First-principles data

Calculations on Ga3Al2P2Sb3 [No. 44] with PET-MAD-S 1.6 (machine-learned potential) yield a lowest optical-branch frequency at the BZ center (negative for an imaginary mode) of 57.46 cm⁻¹.
With PW91, we obtain for Ag2TaNbO6 [No. 15] (remark: doubtful: it includes the strain energy of another functional's geometry) a ΔE_f of -2.0 eV/atom.
Calculations on NdIr3B2 [No. 191] with LDA yield a computed electronic band gap of 0.0 eV.
Calculations on CdMnAsCl [No. 156] (at the lattice parameters of CdZnAsCl) with LDA yield a magnetization M of 1.2 μ_B/atom.
With LDA, we obtain for fluorite-type CoSi2 [No. 225] (+2% uniaxial deformation along [111]) a density of states within about 0.2 eV of the Fermi energy of 0.339 states/eV per atom, an average v_F of 7.476 10⁵ m/s, a strain energy per atom of 3.453 meV/atom and a σ_uniaxial (tensile > 0) of 4.621 GPa.
Calculations on YC6 [No. 221] with r2SCAN (remark: doubtful) yield a cell volume per atom of 10 Å3/atom.
Calculations on HfZrGeSnO8 [No. 82] with SevenNet-0 (machine-learned potential) yield a C11 of 234.3 GPa, a C12 of 285.5 GPa, a C13 of 123.4 GPa, a C33 of 292.0 GPa and a C44 of 21.36 GPa.
With PBE0, we obtain for CuSe2O5 [No. 15] (+1.5% equibiaxial strain in (010)) (remark: not the ground state) a computed electronic band gap of 3.8 eV.
Calculations on AgLiO [No. 194] (at the lattice parameters of NaLiO) with SCAN (remark: doubtful) yield a density of states within about 0.2 eV of the Fermi energy of 0.084 states/eV per atom.
Calculations on CaRuO3 [Pnma] with PBEsol yield a longest center-to-vertex distance in the Ca coordination polyhedron of 2.651 angstrom.
With PBEsol, we obtain for a sheet of WMoSe4 a valence band maximum below the vacuum level of 5.3 eV.
With PBEsol, we obtain for Ag2Ga2SeS3 [No. 1] a cell volume per atom of 22 Å3/atom.
Calculations on IrCoSi4 [No. 166] (under 2 GPa) with PBEsol yield a cell parameter a of 3.838 angstrom, a lattice constant c of 19.34 angstrom, a D_calc of 7.340 g/cm3, an average distance from each atom to its closest neighbor of 2.305 angstrom and a mean distance between the cobalt site and the 8 closest atoms of 2.311 angstrom.
Calculations on YNiAl [No. 189] with PBE yield a cell parameter a of 6.962 angstrom, a lattice constant c of 3.919 angstrom, a D_calc of 5.287 g/cm3 and an average distance from each atom to its closest neighbor of 2.696 angstrom. When it is measured, a = 7.036, c = 3.839 Å (polycrystal, powder X-ray diffraction).
With LDA, we obtain for BiIn3O6 [No. 146] a C13 of 107.3 GPa, a C33 of 170.7 GPa, a C44 of 53.79 GPa, a Poisson's ratio (Hill) of 0.342, a longitudinal acoustic velocity (polycrystalline average) of 5.297 km/s and a transverse wave speed c_T in a polycrystalline solid of 2.596 km/s.
Calculations on Ga3AsSb2 [No. 44] with PET-MAD-S 1.6+D3(BJ) (machine-learned potential) yield a ΔE_f of -0.3 eV/atom.
Calculations on a sheet of WMoS3Se with PBE (remark: doubtful) yield a valence band maximum below the vacuum level of 5.5 eV.
With LDA, we obtain for In5GaNAs5 [Cm] (-1.5% uniaxial strain along [001]) a strain energy per atom of 0.975 meV/atom and a σ_uniaxial (tensile > 0) of -0.846 GPa.
Calculations on Cu2InAlO4 [C2/m] (-0.8% uniaxial strain along [010]) with LDA yield a longest center-to-vertex distance in the O coordination polyhedron of 2.167 angstrom and an average Poisson strain of 0.174 %.
Calculations on MgSiP2 [No. 33] (at the lattice parameters of MgSiAs2) with PBEsol yield an ε(0) of 12.
With PBEsol, we obtain for Co2Si [P63/mmc] a ΔE_f of -0.5 eV/atom. Experiment gives Co2Si (Pnma) a formation enthalpy of -28 kcal/mol (298 K).
Calculations on Nb3V2N5 [No. 166] (under 4 GPa) with PBE yield a density of states within about 0.2 eV of the Fermi energy of 0.630 states/eV per atom.
Calculations on TaNbBi2 [Imm2] with LDA (remark: without LO-TO splitting) yield a highest phonon wavenumber at q = 0 (without LO–TO splitting) of 220 cm⁻¹.
With PBE, we obtain for antiperovskite Ca3SnO [No. 221] a lowest optical-branch frequency at the BZ center (negative for an imaginary mode) of 109.1 cm⁻¹.